Simulation summary

At the r²SCAN+U level, V2SiO4 in #70 shows a modulus of elasticity in shear of 79 GPa and a Young's modulus E of 201 GPa. According to r2SCAN meta-GGA, Zn2O in #166 has a net spin moment of 0.0 μB/atom. According to SCAN, boron carbide in #166 has a heat of formation of 1.1 eV/atom. As measured, B4C (rhombohedral, R-3m) has a formation enthalpy of -72 kJ/mol (298 K). At the r2SCAN meta-GGA level, Sr2MoOS3 in #7 shows a largest local moment of 1.31 μ_B, a magnetization of 0.00 T and a FM stabilisation energy against the most favourable competing order of -66 meV per magnetic atom. At the r2SCAN meta-GGA level, iron platinum in #74 shows a mean atomic volume of 14 Å³/atom. Experimentally, FePt (P4/mmm) has a volume of 13.70 Å³/atom (diffraction). At the r2SCAN meta-GGA level, InTiN2 in #129 shows a mean atomic volume of 13 Å³/atom. According to r2SCAN meta-GGA, Cu5C2S in #1 has a mean atomic volume of 12 Å³/atom. At the r2SCAN meta-GGA level, CoNi in #164 shows a net spin moment of 1.3 μB/atom. In experiments on CoNi (Fm-3m), the saturation moment per atom is 1.2 μB (extrapolated to 0 K and infinite field, magnetic induction). According to r2SCAN meta-GGA, Pd2AuGaO5 in #164 has a mean atomic volume of 12 Å³/atom. At the r2SCAN meta-GGA level, Ta2OsC in #194 shows a ρ of 16.97 g/cm3, an energy relative to the most stable decomposition products of 108 meV per atom, an E_coh per atom of 8.35 eV/atom and a N(EF) of 0.57 per eV per atom. According to r2SCAN meta-GGA, BaMn3S4 in #36 has a heat of formation of -1.4 eV/atom. At the r2SCAN meta-GGA level, CuScS2 in #194 shows a mean atomic volume of 22 Å³/atom. In experiments on CuScS2 (P3m1), the volume is 18.40 Å³/atom (diffraction).